Calculated properties

TaCu (Pm-3m, #221)
functional: AM05
calculated band gap: 0.0 eV

CoPt7 (Fm-3m, #225), -1% equibiaxial strain in (001)
functional: LDA
calculated band gap: 0.0 eV

ScMnH5 (C2/c)
functional: HISS
remark: doubtful: the run may have ended in a false, metastable or unconverged electronic or spin state
calculated band gap: 0.0 eV

Sr2CdGeN (P21/m)
functional: rev-vdW-DF2
calculated band gap: 0.0 eV

rhombohedral boron nitride, external pressure of 4.5 GPa
functional: r²SCAN
calculated band gap: 4.4 eV
experimental value: BN (3-layer polytype, R3m) at ambient pressure: optical gap = 5.95 eV (8 K, micro-photoluminescence)

Mn2RuGa (P4/mmm, #123)
functional: SCAN
calculated band gap: 0.0 eV

B2 NiMn
functional: HSE06
calculated band gap: 0.0 eV
experimental value: NiMn (L1_0, P4/mmm): band gap = 0 eV (a metal, no gap)

MgAuB4 (P6/mmm, #191)
functional: HSE06
calculated band gap: 0.0 eV